First-principles data

HSE06@PBE run on MoO3-II [P21/m], two-dimensional (2D) nanosheet, layer number N = 1 finished: theoretical minimum vertical band gap = 4.148 eV; vs experiment: MoO3 (orthorhombic alpha-MoO3, Pnma): smallest direct gap 3.2 eV (nanostructure, diffuse reflectance spectroscopy)
HSE06 run on Ge2SeTe [Cm] finished: theoretical minimum vertical band gap = 1.008 eV
PBE run on Li3Sb(110) slab [Fm-3m], thickness t = 4.6 Å finished: theoretical minimum vertical band gap = 0.601 eV; vs experiment: Li3Sb (Fm-3m): smallest direct gap 3.1 eV (film, optical)
HSE06 run on LiAlO2(001) slab [P41212], thickness t = 11.0 Å finished: theoretical minimum vertical band gap = 5.498 eV
r²SCAN run on HfNbNO3(100) slab [P21], thickness t = 5.0 Å finished: theoretical minimum vertical band gap = 2.925 eV
MS2 run on alpha-cristobalite SiO2(001) slab, thickness t = 8.8 Å finished: theoretical minimum vertical band gap = 4.019 eV; vs experiment: bulk SiO2 (P42/mnm): optical gap 8.75 eV (single crystal, 290 K, optical absorption threshold)
HSE06@PBE run on GaAl2As3, film, in (100) orientation,, approx. thickness: 8 Å, orientation: {110} (parent cubic basis), substitution: Sb for outermost As finished: theoretical minimum vertical band gap = 1.555 eV
HSE06@PBE run on LiMgAs [F-43m], (110) surface, 8.8 Å film finished: theoretical minimum vertical band gap = 2.164 eV